Crystal, Space group, System, measured, Theory, Cell volume per atom [Å³ per atom]
orthorhombic Sr2Sc2O5, Ima2, -, -, r2SCAN, 14.9
Ca3Zn2S5, Pmn21, -, -, r2SCAN, 21.8
rhombohedral Ba2Ni2O5, R-3m, -, -, r2SCAN+U, 16.0
HfMnZn2, Pmm2, -, -, r2SCAN, 15.7
cubic VPd6Ag, Fm-3m, -, -, r2SCAN, 15.1
rhombohedral yttrium(III) sulfide, R-3c, NM calculation, "Y2S3 (P21/m): volume 23.57 Å³/atom (293 K, diffraction)", r2SCAN+rVV10, 25.2
SbAsS3, P21/c, -, -, r2SCAN+rVV10, 25.1
monoclinic TiSnO2, P21/m, -, -, r2SCAN+U+rVV10, 15.2
trigonal ScAl4Bi4, P-3m1, -, -, r2SCAN+rVV10, 29.6
orthorhombic BaSrYCu4O8, Amm2, -, -, r2SCAN, 13.1
tetragonal CuInSiSe4, I-4, -, -, r2SCAN, 25.2
tetragonal LuFe2Zn4, I4/mmm, -, -, r2SCAN, 14.8
monoclinic Cu2PdSi, C2/c, NM calculation, -, r2SCAN, 12.7
triclinic CaAg4O3, P1, -, -, r2SCAN, 15.9
η-Mn3N2, I4/mmm, -, -, r2SCAN+rVV10, 10.5
orthorhombic NiZn2Al, Pmma, -, -, r2SCAN, 13.0
monoclinic Cu2GeO5, P21/m, -, -, r2SCAN, 12.1
tetragonal germanium, I4/mmm, -, "Ge (Fd-3m): volume 22.63 Å³/atom (298 K, diffraction)", r2SCAN, 24.2
tetragonal Nb4Si, P4/nmm, -, -, r2SCAN, 17.1
ZnInSbTe, R-3m, -, -, r2SCAN+rVV10, 31.9
monoclinic Zn4CO, P21, -, -, r2SCAN, 13.7
orthorhombic YSc2Ge, Pnma, -, -, r2SCAN, 24.1
trigonal TiTaCr, P3m1, -, -, r2SCAN, 16.1
triclinic NiZr2O5, P-1, -, -, r2SCAN+U, 11.2